Q: What does DFT-LDA give for PbSn3Se4 [Cmmm, #65]?
A: The highest phonon frequency at q = 0 for the cell used in the calculation is 150.2 1/cm.

Task: estimate the rMS-RPBEl result for Ag3TaS3Se [R3m, #160].
Answer: hole effective mass m_h* harmonically averaged over directions 0.768 m₀

Task: estimate the GGA-PBEsol result for Nb2Fe [P-3m1, #164] (on the lattice of Nb2Ru) (remark: without LO-TO splitting).
Answer: top zone-centre optical mode 234 1/cm

Q: What does r²SCAN give for Y3PdAg2 [C2/m]?
A: The electronic density of states near the Fermi level (within about 0.4 eV) is 0.647 states/eV per atom.

Task: estimate the r²SCAN result for Ca2MgAsSb [Cmc21, #36] (at 2 GPa).
Answer: lowest zone-center optical phonon frequency (negative if imaginary) 65.01 1/cm, average high-frequency dielectric constant 8.486 and n_∞ (orientational average) 2.913

Q: What does PET-MAD-S 1.6 (machine-learned potential) give for FrCs3Br4 [Cmmm, #65]?
A: The lowest zone-center optical phonon frequency (negative if imaginary) is 18.19 1/cm.

Task: estimate the r²SCAN result for Cs4Pt2S2TeSe [Cm] (at 6 GPa).
Answer: lowest zone-center optical phonon frequency (negative if imaginary) 35.14 1/cm, average high-frequency dielectric constant 6.181 and n_∞ (orientational average) 2.486

Task: estimate the GGA-PBEsol result for In6ZnGeN8 [P-42m].
Answer: compression modulus 142 GPa

Task: estimate the HSE result for Sr2CN2ClBr [Cm, #8].
Answer: volume per atom 22.4 Å³ per atom

Task: estimate the HSE result for Ag2TiSe3 [Imm2, #44].
Answer: calculated E_g (direct) 1.961 eV

Task: estimate the WC result for CsRbSn2O3 [R-3m, #166] (at 1.5 GPa).
Answer: calculated E_g (direct) 0.901 eV

Q: What does r²SCAN+D4 give for MgZn3S3Te [P3m1]?
A: The hole effective mass m_h* harmonically averaged over directions is 0.429 m₀.

Task: estimate the HSE06+BSE result for Rb2LiAlF6 [Fm-3m, #225].
Answer: lowest direct exciton binding energy 1.623 eV and BSE refractive index at 589 nm 1.516

Q: What does GGA-PBEsol give for VRu2Zn [P4/mmm, #123] (-0.5% uniaxial strain along [110])?
A: The volume per atom is 13.1 Å³ per atom.

Task: estimate the GGA-PBEsol result for SrInClBr2 [P21/m].
Answer: Debye temperature derived from elastic moduli 133.8 K

Task: estimate the GGA-PBEsol result for Ti2Ag2NiCuZn2 [P-4m2, #115].
Answer: compression modulus 143 GPa

Task: estimate the r²SCAN result for Ba2SrCaO4 [P2/m, #10] (+3.6% shear strain between [100] and [010]) (remark: without LO-TO splitting).
Answer: top zone-centre optical mode 439 1/cm

Q: What does PET-OMat-S (machine-learned potential) give for Mn2CdZnO4 [I-42m] (remark: not the ground state)?
A: The stiffness matrix element C44 is 41.63 GPa, the Poisson's ratio (Voigt–Reuss–Hill average) is 0.379, the speed of sound (longitudinal, polycrystalline) is 5.297 km/s, the polycrystalline transverse sound velocity is 2.337 km/s and the Debye temperature derived from elastic moduli is 323.4 K.

Q: What does MACE-MPA-0 (machine-learned potential) give for Sc3NbO [Pm-3m]?
A: The speed of sound (longitudinal, polycrystalline) is 5.755 km/s, the polycrystalline transverse sound velocity is 2.902 km/s and the Debye temperature derived from elastic moduli is 372.5 K.

Q: What does HSE give for Ba4MgSn [P4/mmm, #123]?
A: The compression modulus is 14 GPa.

Task: estimate the GGA-PBEsol result for RbBiTe2 [R-3m, #166] (remark: doubtful).
Answer: average high-frequency dielectric constant 11.59, orientation-averaged phonon thermal conductivity at 300 K 1.523 W/(m K), in-plane (⊥ c) lattice thermal conductivity at 300 K 1.665 W/(m K), κ_ph ∥ c at 300 K 1.239 W/(m K), directionally averaged lattice thermal conductivity at 300 K without isotope scattering 1.532 W/(m K) and n_∞ (orientational average) 3.404

Q: What does DD-RSH-CAM give for zinc blende BeS [F-43m, #216] (-0.5% biaxial strain in the (111) plane)?
A: The calculated E_gap is 4.58 eV.
In experiments on unstrained BeS (F-43m), the band gap is 5.5 eV.

Task: estimate the HSE result for CaCo3SnGe [P-6m2].
Answer: volume per atom 16.0 Å³ per atom

Q: What does HSE give for chalcopyrite CuInS2 [I-42d] (+1% biaxial strain in the (001) plane)?
A: The volume per atom is 21.7 Å³ per atom.
Measurements on unstrained CuInS2 (I-42d) find a volume of 21.04 Å³/atom (diffraction).

Task: estimate the MACE-MPA-0 (machine-learned potential) result for Al4TiSnO10 [Amm2, #38].
Answer: arithmetic mean of the Voigt and Reuss shear moduli 84.19 GPa, Young's modulus (Voigt–Reuss–Hill average) 217.7 GPa, Poisson's ratio (Voigt–Reuss–Hill average) 0.293, speed of sound (longitudinal, polycrystalline) 8.337 km/s, polycrystalline transverse sound velocity 4.512 km/s and Debye temperature derived from elastic moduli 676.0 K

Task: estimate the rev-vdW-DF2 result for Ag8Al [I4/mmm, #139] (+3% biaxial strain in the (110) plane).
Answer: electronic density of states near the Fermi level (within about 0.2 eV) 0.279 states/eV per atom

Q: What does PBE0 give for GaAl2As3 [I-4m2, #119] (-1% uniaxial strain along [001]) (remark: doubtful: the k-mesh, or the interpolation on it, may be too coarse)?
A: The calculated E_gap is 2.63 eV.

Task: estimate the r²SCAN+SOC result for Mg4Cu3Ga [P4/mmm, #123].
Answer: heat of formation -0.08 eV per atom

Task: estimate the HSE result for Ba3SrCaO5 [Cm, #8].
Answer: volume per atom 18.9 Å³ per atom

Task: estimate the r²SCAN result for ZrRhPtAu [Pmmm, #47].
Answer: volume per atom 16.4 Å³ per atom

Task: estimate the r²SCAN result for CdZn4S2Te3 [R3m, #160] (+1.6% biaxial strain in the (10-10) plane).
Answer: E_strain 4.024 meV atom⁻¹ and ⟨σ_∥⟩ (tension positive) 1.526 GPa

Q: What does DFT-LDA give for TiNbZr4Zn6 [I4/mmm]?
A: The electronic density of states near the Fermi level (within about 0.4 eV) is 0.720 states/eV per atom.